Calculated properties

According to r2SCAN+rVV10, Mn2CuAl (P4/nmm) has a ΔH<sub>f</sub> of -0.19 eV per atom.
According to r²SCAN, orthorhombic Ba<sub>2</sub>CO<sub>4</sub> (Pnma) has a ΔH<sub>f</sub> of -2.49 eV per atom.
At the HSE level, monoclinic Na<sub>2</sub>O<sub>12</sub>P<sub>4</sub>Sr (C2) shows a ΔH<sub>f</sub> of -2.45 eV per atom.
At the r²SCAN level, TmNi₂Sn (P6₃/mmc) shows a ΔH<sub>f</sub> of -0.50 eV per atom.
According to HSE, orthorhombic CaLuNO<sub>4</sub> (Cmm2) has a ΔH<sub>f</sub> of -2.17 eV per atom.
As measured, Ga2Sm (P6/mmm) has a formation enthalpy of -221.1 kJ/mol (high-temperature direct synthesis calorimetry). According to r²SCAN, hexagonal Ga<sub>2</sub>Sm (P6/mmm) has a ΔH<sub>f</sub> of -0.81 eV per atom.
At the HSE06+D3 level, tetragonal BiCdClO<sub>2</sub> (I4mm) shows a ΔH<sub>f</sub> of -1.19 eV per atom.
According to r²SCAN, orthorhombic Cd<sub>3</sub>PtZn (Cmcm) has a ΔH<sub>f</sub> of -0.26 eV per atom.
According to r²SCAN, monoclinic Ba<sub>4</sub>O<sub>9</sub>Rb<sub>2</sub>Si<sub>2</sub> (C2/m) has a ΔH<sub>f</sub> of -2.87 eV per atom.
According to rev-vdW-DF2, trigonal IRhSe (P3m1) has a ΔH<sub>f</sub> of -0.29 eV per atom.
At the r2SCAN+rVV10 level, tetragonal Ba<sub>5</sub>SeTe<sub>4</sub> (I4/m) shows a ΔH<sub>f</sub> of -2.16 eV per atom.
At the r²SCAN level, Cs2CdF4 (I4/mmm) shows a ΔH<sub>f</sub> of -2.78 eV per atom.
At the r2SCAN+rVV10 level, rhombohedral BiCdSe<sub>3</sub>Tl (R3m) shows a ΔH<sub>f</sub> of -0.55 eV per atom.
At the r²SCAN level, hexagonal CdF<sub>6</sub>HgSr (P-6) shows a ΔH<sub>f</sub> of -2.76 eV per atom.
According to r²SCAN, L12 LuPt3 (Pm-3m) has a ΔH<sub>f</sub> of -1.12 eV per atom.
According to GGA-PBE, NaYCl4 (P2/c) has a ΔH<sub>f</sub> of -2.19 eV per atom.